LDA run on B2NP (No. 25) finished: electron effective mass = 0.65 mₑ
SevenNet-0 (machine-learned potential) run on La2AlLuO6 (P3m1) (remark: without LO-TO splitting) finished: highest phonon wavenumber at q = 0 (without LO–TO splitting) = 730 cm^-1
TPSS run on LiMnO2 (lithium manganese(III) oxide) (No. 160) (remark: not the ground state) finished: density of states within about 0.2 eV of the Fermi energy = 0.613 states/eV per atom, ⟨v_F⟩ = 1.453 10⁵ m/s, spin polarization ratio near the Fermi energy = 97.96 %, maximum spin magnetic moment on a single atom = 3.712 Bohr magnetons; vs expt.: LiMnO2 (Pmmn): ordered moment = 3.69 μB (for Mn, 11 K, neutron powder diffraction)
HSEsol run on TiSi2C3 (No. 156) finished: theoretical energy band gap = 1.52 eV
PBEsol run on SnCuO2, two-dimensional structure, +0.75% in-plane biaxial strain (remark: doubtful) finished: E_vac − E_F = 5.26 eV
r2SCAN+rVV10 run on AlGaAg2S4 (No. 40) finished: hole effective mass (harmonic mean over directions) = 0.602 mₑ, energy per atom referenced to the I-4 atomic arrangement = 102.0 meV per atom
PBEsol run on GaPt8Lu2Sb (No. 160) finished: formation energy from the elements = -0.70 eV atom⁻¹
LDA run on Ta2O5 (tantala) (No. 139), under 10 GPa pressure finished: volume = 17.2 Å³/atom; vs expt.: Ta2O5 (Pmmm) at ambient pressure: volume = 12.73 Å³/atom (diffraction)